First-principles data

We ran GAM on BiTaO4 (I41/a) and found that its calculated energy band gap is 3.61 eV. Experimentally, BiTaO4 (P-1) has a band gap of 3.06 eV (powder, UV-vis diffuse reflectance).

We ran HSE on MgCaO2 (R-3m, rhombohedral) (-2.4% biaxial strain in the (0001) plane, other dimensions held) and found that its calculated energy band gap is 6.04 eV.

We ran optB88-vdW on Mo4GeC2Sb (P-6m2, hexagonal) (on the lattice of Nb4GeC2Sb) and found that its calculated energy band gap is 0.00 eV.

We ran GGA-PBEsol on BeCdO2 (I-42d) (at 6 GPa) and found that its calculated energy band gap is 1.53 eV.

We ran TASK on wurtzite aluminium arsenide and found that its calculated energy band gap is 2.89 eV. Experiment gives AlAs (F-43m) a band gap of 2.16 eV (298 K).

We ran HSE on TiTaGaC (P-3m1, trigonal) (+3% biaxial strain in the (0001) plane, other dimensions held) and found that its calculated energy band gap is 0.00 eV.

When Cu2CdSiSSe3 (Cm) is calculated with DFT-LDA, the calculated energy band gap is 0.51 eV.

When hexagonal Pd2Ge (P-62m, hexagonal) (-2% biaxial strain in the (0001) plane) is calculated with GGA-PBEsol, the calculated energy band gap is 0.00 eV.

When zinc-blende ZnS (+1% uniaxial strain along [001]) is calculated with HSE, the calculated energy band gap is 3.36 eV. In experiments on unstrained ZnS (zincblende, F-43m), the band gap is 3.68 eV (300 K).

When La2Co4AsP3 (Amm2, orthorhombic) is calculated with PBEsol+DMFT, the calculated energy band gap is 0.00 eV.

We ran r²SCAN on VCo2Ga (Fm-3m, cubic) and found that its calculated energy band gap is 0.00 eV.

We ran DD-PBE0 on BSF (P3m1, trigonal) (on the lattice of BSeF) and found that its calculated energy band gap is 5.67 eV.

When Sr3In4O9 (R3) (on the lattice of Sr3Lu4O9) is calculated with r²SCAN, the calculated energy band gap is 2.11 eV.

We ran GGA-PBEsol on dimanganese boride (I4/mcm, tetragonal) (at 8 GPa) and found that its calculated energy band gap is 0.00 eV. When Mn2B (phase not stated) at ambient pressure is measured, the band gap is 0 eV (a metal, no gap).

When ScNb2Si (P4/mmm, tetragonal) is calculated with HISS, the calculated energy band gap is 0.00 eV.

We ran HSE on Pt2Te (P6_3/mmc, hexagonal) (+3% uniaxial strain along [1-100]) and found that its calculated energy band gap is 0.00 eV.